Q: What does DFT (PBEsol) give for LiO$_{6}$Pb$_{2}$Re [Fm$\bar{3}$m, #225]?
A: The effective mass of electrons is 0.67 mₑ.

Q: What does DFT (PBEsol) give for chalcopyrite CuGaSe$_{2}$ (-0.8% (001) biaxial strain) (remark: without LO-TO splitting)?
A: The highest optical phonon frequency at Γ is 247 cm^-1.
Measurements on unstrained CuGaSe2 (I-42d) find a highest zone-centre phonon of 257 cm⁻¹ (polarised infrared reflectivity).

Task: estimate the DFT (PBEsol) result for monoclinic NiO$_{4}$W (ε_[001] = +0.75%, uniaxial).
Answer: largest single-site spin moment (m$_{max}$) 1.540 μB, strain energy 0.391 meV atom⁻¹ and stress along the uniaxial loading direction (positive for tension) 1.783 GPa
Measurements on unstrained NiO4W (P2/c) find an ordered moment of 2.25 μB (single crystal, for Ni, single-crystal neutron diffraction).

Q: What does DFT (PBE) give for Br$_{2}$KPZr [P$\bar{6}$m2, #187]?
A: The formation enthalpy is -1.3 eV/atom.

Task: estimate the r2SCAN meta-GGA result for HfN [F-43m] (at 5 GPa) (remark: doubtful: it includes the strain energy of another functional's geometry).
Answer: relative enthalpy ΔH vs. the P63/mmc polymorph 335.6 meV atom⁻¹

Task: estimate the HSE06@PBE result for BaO$_{6}$PbSn$_{2}$ [P4/mmm, #123] (ε_[110] = -1.6%, uniaxial).
Answer: computed VBM–CBM gap 2.9 eV

Q: What does HSE06 hybrid DFT give for tetragonal O$_{3}$PbTi [P4mm, #99] (+2% biaxial strain parallel to (110), zero out-of-plane strain)?
A: The computed VBM–CBM gap is 3.0 eV.

Task: estimate the WC result for AlGa$_{2}$N$_{3}$ [Cmc2$_{1}$, #36] (ε_[010] = +3.6%, uniaxial).
Answer: strain energy 12.82 meV atom⁻¹ and stress along the uniaxial loading direction (positive for tension) 10.20 GPa